DFT results

DFT-HSE06 gives rhombohedral Ag1 Br1 O2 Sr2 (R-3m) a calculated electronic band gap of 4.2 eV. r2SCAN+rVV10 gives YGaBr (P-3m1) an interlayer slip barrier per unit area of 1.32 meV/Å^2 and a sliding barrier ΔE_slide (larger value if there are two inequivalent gaps) of 1.32 meV/Å^2. r2SCAN+rVV10 gives hexagonal vanadium diboride an atomic volume of 8 Å³/atom. In experiments on it, the volume is 7.82 Å³/atom (diffraction). DFT-r2SCAN gives cubic Po1 S15 Zn16 (I-43m) a modulus of rigidity (G) of 34 GPa and a modulus of elasticity of 89 GPa. r2SCAN+rVV10 predicts that orthorhombic cerium osmium boride (CeOs2B2) (Fddd) has a calculated electronic band gap of 0.0 eV. DFT-r2SCAN predicts that the (101) surface of Zr2Ir2Cd (Immm) has a workfunction of 3.4 eV. r2SCAN+rVV10 predicts that antiperovskite Ba3SnO(110) (Pm-3m) has a workfunction of 1.7 eV.